Calculated properties

Formula, Space group, Theory, Remark, Result, measured
ZnNi3O6, R3, r²SCAN+U, -, highest magnetic moment on any atom 1.59 μ_B; μ_0M_s 0.25 T; FM stabilisation energy against the most favourable competing order 10.2 meV per magnetic atom, -
MnGe2F6, Ibam, r²SCAN+U, -, highest magnetic moment on any atom 4.25 μ_B; μ_0M_s 0.00 T; FM stabilisation energy against the most favourable competing order -1 meV per magnetic atom, -
NiFe2SbO6, P1, r²SCAN+U, -, highest magnetic moment on any atom 3.93 μ_B; μ_0M_s 0.76 T; FM stabilisation energy against the most favourable competing order -30 meV per magnetic atom, -
KMnZnAs2, I-4m2, r2SCAN, -, highest magnetic moment on any atom 3.88 μ_B; μ_0M_s 0.40 T; absolute spin polarisation at the Fermi level 100 %; FM stabilisation energy against the most favourable competing order 56.3 meV per magnetic atom, -
Sr3Os2Tc2O12, P-4m2, r²SCAN+rVV10, -, highest magnetic moment on any atom 1.28 μ_B; μ_0M_s 0.00 T, -
LiMnGeF7, P3, r²SCAN+rVV10, the magnetic order is undecided, highest magnetic moment on any atom 4.24 μ_B; μ_0M_s 0.18 T; FM stabilisation energy against the most favourable competing order -15.7 meV per magnetic atom, -
GdFeB2, Pnma, r2SCAN, -, highest magnetic moment on any atom 7.10 μ_B; μ_0M_s 1.46 T; absolute spin polarisation at the Fermi level 46 %; FM stabilisation energy against the most favourable competing order -99 meV per magnetic atom, -
La2NiZrO6, P21/c, PBE, -, highest magnetic moment on any atom 1.55 μ_B; μ_0M_s 0.00 T; FM stabilisation energy against the most favourable competing order -13 meV per magnetic atom, -
cubic quadruple perovskite PrMn7O12, -, r2SCAN, 4f moments left out, highest magnetic moment on any atom 3.42 μ_B; μ_0M_s 1.58 T; absolute spin polarisation at the Fermi level 100 %; FM stabilisation energy against the most favourable competing order 6 meV per magnetic atom, -
K2NiBr6, P21/c, r²SCAN+rVV10, -, highest magnetic moment on any atom 1.50 μ_B; μ_0M_s 0.00 T; FM stabilisation energy against the most favourable competing order -92 meV per magnetic atom, -
Cs3Fe2Cl9, C2/m, r²SCAN+U+rVV10, -, highest magnetic moment on any atom 3.95 μ_B; μ_0M_s 0.00 T; FM stabilisation energy against the most favourable competing order -92 meV per magnetic atom, "Cs3Fe2Cl9 (hexagonal, P63/mmc): ordered moment 4.23 μB (for Fe, 1.6 K, powder neutron diffraction)"
VCoNi, Imm2, r2SCAN, -, highest magnetic moment on any atom 1.46 μ_B; μ_0M_s 0.00 T; absolute spin polarisation at the Fermi level 0.0 %; FM stabilisation energy against the most favourable competing order -18 meV per magnetic atom, -
Co4Fe5Ge3O16, Cm, r²SCAN+U, the magnetic order is undecided, highest magnetic moment on any atom 3.93 μ_B; μ_0M_s 1.10 T; FM stabilisation energy against the most favourable competing order -28.2 meV per magnetic atom, -
SrMnO3, C2221, r2SCAN, -, highest magnetic moment on any atom 2.38 μ_B; μ_0M_s 0.00 T; FM stabilisation energy against the most favourable competing order -94 meV per magnetic atom, "ordered moment 2.27 μB (for Mn, at a low temperature, by neutron diffraction, on a powder)"
Rb2SmTiSe4, R-3m, r²SCAN+rVV10, 4f moments left out, highest magnetic moment on any atom 0.88 μ_B; μ_0M_s 0.00 T; FM stabilisation energy against the most favourable competing order -3 meV per magnetic atom, -
U2SbTe, P4/mmm, PBE, -, highest magnetic moment on any atom 2.69 μ_B; μ_0M_s 0.71 T; absolute spin polarisation at the Fermi level 82 %; FM stabilisation energy against the most favourable competing order 51 meV per magnetic atom, -
GdZnAl, P63/mmc, r2SCAN, -, highest magnetic moment on any atom 7.26 μ_B; μ_0M_s 1.41 T; absolute spin polarisation at the Fermi level 1 %; FM stabilisation energy against the most favourable competing order 32 meV per magnetic atom, -
Gd2Cu4GeSi3, P4/mmm, r²SCAN+rVV10, the magnetic order is undecided, highest magnetic moment on any atom 7.09 μ_B; μ_0M_s 0.00 T; absolute spin polarisation at the Fermi level 0.0 %; FM stabilisation energy against the most favourable competing order -5 meV per magnetic atom, -
NaNb3Se6, P-62m, r2SCAN, the magnetic order is undecided, highest magnetic moment on any atom 0.40 μ_B; μ_0M_s 0.00 T; absolute spin polarisation at the Fermi level 0.0 %; FM stabilisation energy against the most favourable competing order -1 meV per magnetic atom, -
manganotapiolite (manganese tantalate), -, r²SCAN+U, -, highest magnetic moment on any atom 4.20 μ_B; μ_0M_s 0.00 T; FM stabilisation energy against the most favourable competing order -4.6 meV per magnetic atom, -
RuVO5, P4/n, r²SCAN+U, -, highest magnetic moment on any atom 1.18 μ_B; μ_0M_s 0.00 T; FM stabilisation energy against the most favourable competing order -180 meV per magnetic atom, -
Lu4Bi3, I-43d, r²SCAN+rVV10, -, highest magnetic moment on any atom 0.33 μ_B; μ_0M_s 0.17 T; absolute spin polarisation at the Fermi level 1 %; FM stabilisation energy against the most favourable competing order 23 meV per magnetic atom, -
LiMn2SnN, P4/mmm, r2SCAN, -, highest magnetic moment on any atom 3.17 μ_B; μ_0M_s 0.00 T; absolute spin polarisation at the Fermi level 0.0 %; FM stabilisation energy against the most favourable competing order -89 meV per magnetic atom, -
SrReO3, Pm-3m, r2SCAN, -, highest magnetic moment on any atom 1.17 μ_B; μ_0M_s 0.00 T; FM stabilisation energy against the most favourable competing order -423 meV per magnetic atom, -
FeCoSi, Pnma, r2SCAN, -, highest magnetic moment on any atom 2.66 μ_B; μ_0M_s 1.03 T; absolute spin polarisation at the Fermi level 8 %; FM stabilisation energy against the most favourable competing order 78 meV per magnetic atom, -
ordered UAs0.5P0.5, R-3m, r²SCAN+rVV10, -, highest magnetic moment on any atom 2.25 μ_B; μ_0M_s 0.00 T; absolute spin polarisation at the Fermi level 0.0 %; FM stabilisation energy against the most favourable competing order -14 meV per magnetic atom, -
NiCoFeO4, Imma, r²SCAN+U, -, highest magnetic moment on any atom 3.71 μ_B; μ_0M_s 0.51 T; FM stabilisation energy against the most favourable competing order -135 meV per magnetic atom, -
Ni3Pt, P63/mmc, r2SCAN, -, highest magnetic moment on any atom 0.88 μ_B; μ_0M_s 0.69 T; absolute spin polarisation at the Fermi level 69 %; FM stabilisation energy against the most favourable competing order 48 meV per magnetic atom, Ni0.75Pt0.25 (alloy): saturation moment per atom 0.44 μB
K2FeIO6, P-31c, r²SCAN+U, -, highest magnetic moment on any atom 4.00 μ_B; μ_0M_s 0.00 T; FM stabilisation energy against the most favourable competing order -8 meV per magnetic atom, -
La2Fe5Ni12, R-3m, r2SCAN, -, highest magnetic moment on any atom 2.94 μ_B; μ_0M_s 0.93 T; absolute spin polarisation at the Fermi level 52 %; FM stabilisation energy against the most favourable competing order 59 meV per magnetic atom, -
MgCoCrO4, Imma, r²SCAN+U, -, highest magnetic moment on any atom 2.42 μ_B; μ_0M_s 0.00 T; FM stabilisation energy against the most favourable competing order -13.8 meV per magnetic atom, -
Sr2NiRhO6, C2/m, r²SCAN+U, -, highest magnetic moment on any atom 0.51 μ_B; μ_0M_s 0.09 T; FM stabilisation energy against the most favourable competing order 5 meV per magnetic atom, -